First-principles data

MgZn4O5 in I-4m2; SevenNet-0 (machine-learned potential); shear modulus (Hill average) 38.52 GPa; Young's modulus (Hill average) 104.9 GPa; elastic constant C11 197.3 GPa; elastic constant C12 67.43 GPa; elastic constant C13 114.2 GPa; elastic constant C33 147.4 GPa
NbZrCrN3 in I4mm; SevenNet-0 (machine-learned potential) (remark: not the ground state); shear modulus (Hill average) 96.04 GPa; Young's modulus (Hill average) 257.6 GPa; elastic constant C11 390.7 GPa; elastic constant C12 288.3 GPa; elastic constant C13 122.4 GPa; elastic constant C33 589.1 GPa
monoclinic ordered Hf$_{0.2}$Zr$_{0.8}$N in No. 12; SevenNet-l3i5 (machine-learned potential); shear modulus (Hill average) 122.3 GPa; Young's modulus (Hill average) 314.3 GPa
rhombohedral Ta$_2$Nb$_2$WC$_5$ in No. 166; PET-MAD-S 1.6 (machine-learned potential); shear modulus (Hill average) 136.0 GPa; Young's modulus (Hill average) 346.4 GPa; elastic constant C11 428.4 GPa; elastic constant C12 145.9 GPa; elastic constant C13 191.5 GPa; elastic constant C33 378.5 GPa
rhombohedral Cd$_2$LaSbO$_6$ in No. 148; MACE-MPA-0 (machine-learned potential); shear modulus (Hill average) 56.21 GPa; Young's modulus (Hill average) 146.8 GPa; elastic constant C11 228.8 GPa; elastic constant C12 104.5 GPa; elastic constant C13 81.58 GPa; elastic constant C33 165.5 GPa
MgGeO$_3$ ilmenite, in the unit cell of MgCoO$_3$; SevenNet-0 (machine-learned potential); shear modulus (Hill average) 93.06 GPa; Young's modulus (Hill average) 241.7 GPa; elastic constant C11 362.6 GPa; elastic constant C12 160.8 GPa; elastic constant C13 115.8 GPa; elastic constant C33 303.1 GPa
HfVO4 in Pc; PET-OMat-S (machine-learned potential); shear modulus (Hill average) 92.45 GPa; Young's modulus (Hill average) 240.7 GPa; Poisson's ratio (Hill average) 0.302; longitudinal speed of sound in a polycrystal 6.613 km/s; transverse speed of sound in a polycrystal 3.525 km/s; elastic Debye temperature 528.5 K
monoclinic Y$_2$GaVO$_7$ in No. 8; SevenNet-l3i5 (machine-learned potential); shear modulus (Hill average) 36.56 GPa; Young's modulus (Hill average) 98.59 GPa; Poisson's ratio (Hill average) 0.348; longitudinal speed of sound in a polycrystal 6.154 km/s; transverse speed of sound in a polycrystal 2.970 km/s; elastic Debye temperature 403.5 K
cubic Pb$_2$TiSnO$_6$ in No. 225; MACE-MPA-0+D3(BJ) (machine-learned potential); shear modulus (Hill average) 33.93 GPa; Young's modulus (Hill average) 95.42 GPa; elastic constant C11 284.2 GPa; elastic constant C12 112.1 GPa; elastic constant C44 16.06 GPa; Poisson's ratio (Hill average) 0.406
alpha-WO$_3$ in No. 129; PET-MAD-S 1.6 (machine-learned potential); shear modulus (Hill average) 85.61 GPa; Young's modulus (Hill average) 215.0 GPa; elastic constant C11 308.7 GPa; elastic constant C12 168.5 GPa; elastic constant C13 82.62 GPa; elastic constant C33 156.7 GPa
trigonal Fe$_3$Co$_4$Ni$_2$Si$_3$ in No. 164; MACE-MPA-0 (machine-learned potential); shear modulus (Hill average) 49.88 GPa; Young's modulus (Hill average) 138.8 GPa; elastic constant C11 349.8 GPa; elastic constant C12 166.1 GPa; elastic constant C13 123.8 GPa; elastic constant C33 395.2 GPa
Cs3Bi in Fm-3m, on the lattice of Rb3Bi; SevenNet-l3i5 (machine-learned potential); shear modulus (Hill average) 6.62 GPa; Young's modulus (Hill average) 16.93 GPa; elastic constant C11 16.56 GPa; elastic constant C12 10.82 GPa; elastic constant C44 11.46 GPa; Poisson's ratio (Hill average) 0.278
trigonal Zr$_2$InTe$_3$ in No. 164; PET-OMat-S (machine-learned potential); shear modulus (Hill average) 15.09 GPa; Young's modulus (Hill average) 40.28 GPa; elastic constant C11 63.46 GPa; elastic constant C12 24.61 GPa; elastic constant C13 34.70 GPa; elastic constant C33 50.65 GPa
orthorhombic InGa$_2$As$_2$Sb in No. 44; DFT (LDA) (remark: doubtful); shear modulus (Hill average) 34.36 GPa; Young's modulus (Hill average) 86.86 GPa; Poisson's ratio (Hill average) 0.264; Vickers hardness (empirical estimate) 5.189 GPa; longitudinal speed of sound in a polycrystal 4.351 km/s; transverse speed of sound in a polycrystal 2.464 km/s
simple cubic Sn; RPBE+D3; shear modulus (Hill average) 14.08 GPa; Young's modulus (Hill average) 38.52 GPa; elastic constant C11 114.9 GPa; elastic constant C12 15.41 GPa; elastic constant C44 3.78 GPa; Poisson's ratio (Hill average) 0.368; vs experiment: Sn (I41/amd): Young's modulus 45 GPa (approximate); Sn (tetragonal, I41/amd): Poisson's ratio 0.33 (298 K); Sn (β (tetragonal), I41/amd): shear modulus 20.6 GPa
CaGeP2 in P3m1; PET-OMat-S (machine-learned potential); shear modulus (Hill average) 6.48 GPa; Young's modulus (Hill average) 18.42 GPa; elastic constant C11 43.25 GPa; elastic constant C12 30.97 GPa; elastic constant C13 29.76 GPa; elastic constant C33 111.2 GPa
tetragonal ordered In$_{0.5}$Ga$_{0.5}$As in No. 115, in the unit cell of InGaSb$_2$; DFT-PBEsol; shear modulus (Hill average) 23.52 GPa; Young's modulus (Hill average) 48.55 GPa; elastic constant C11 49.90 GPa; elastic constant C12 -2.85 GPa; elastic constant C13 4.21 GPa; elastic constant C33 44.68 GPa
tetragonal B$_2$PAs in No. 115; SevenNet-0 (machine-learned potential); shear modulus (Hill average) 59.55 GPa; Young's modulus (Hill average) 157.1 GPa; elastic constant C11 243.8 GPa; elastic constant C12 75.00 GPa; elastic constant C13 119.2 GPa; elastic constant C33 191.8 GPa
monoclinic In$_2$BiSbTe$_4$ in No. 12; PET-OMat-S (machine-learned potential); shear modulus (Hill average) 15.14 GPa; Young's modulus (Hill average) 38.50 GPa; Poisson's ratio (Hill average) 0.271; longitudinal speed of sound in a polycrystal 2.723 km/s; transverse speed of sound in a polycrystal 1.526 km/s; elastic Debye temperature 155.8 K
MgHgSe2 in P-4m2; DFT (LDA); shear modulus (Hill average) 13.63 GPa; Young's modulus (Hill average) 37.81 GPa; elastic constant C11 81.75 GPa; elastic constant C12 40.18 GPa; elastic constant C13 49.69 GPa
NbSiC2 in P3m1; PET-OMAD-S (machine-learned potential); shear modulus (Hill average) 67.80 GPa; Young's modulus (Hill average) 182.3 GPa; elastic constant C11 320.6 GPa; elastic constant C12 108.3 GPa; elastic constant C13 137.2 GPa; elastic constant C33 360.1 GPa
hexagonal close-packed Ti; SevenNet-l3i5 (machine-learned potential); shear modulus (Hill average) 17.01 GPa; Young's modulus (Hill average) 48.70 GPa; elastic constant C11 134.6 GPa; elastic constant C12 110.6 GPa; elastic constant C13 107.4 GPa; elastic constant C33 143.4 GPa; vs experiment: shear modulus 43.8 GPa (293 K, isotropic aggregate), Young's modulus 110 GPa (annealed), C11 162.4 GPa (hcp, single crystal, 298 K), C12 92 GPa (hcp alpha, single crystal, ultrasonic), C13 69 GPa (hcp, single crystal, 298 K), C33 180.7 GPa (α, hexagonal close-packed, single crystal, 298 K, adiabatic)
orthorhombic Cu$_5$NiSn$_2$ in No. 25; PET-OMat-S (machine-learned potential); shear modulus (Hill average) 39.95 GPa; Young's modulus (Hill average) 107.4 GPa; Poisson's ratio (Hill average) 0.344; longitudinal speed of sound in a polycrystal 4.312 km/s; transverse speed of sound in a polycrystal 2.104 km/s; elastic Debye temperature 291.1 K
Mn4CoPtNi2 in P4mm; PET-OMat-S (machine-learned potential); shear modulus (Hill average) 57.87 GPa; Young's modulus (Hill average) 154.9 GPa; elastic constant C11 197.0 GPa; elastic constant C12 124.1 GPa; elastic constant C13 151.3 GPa; elastic constant C33 196.8 GPa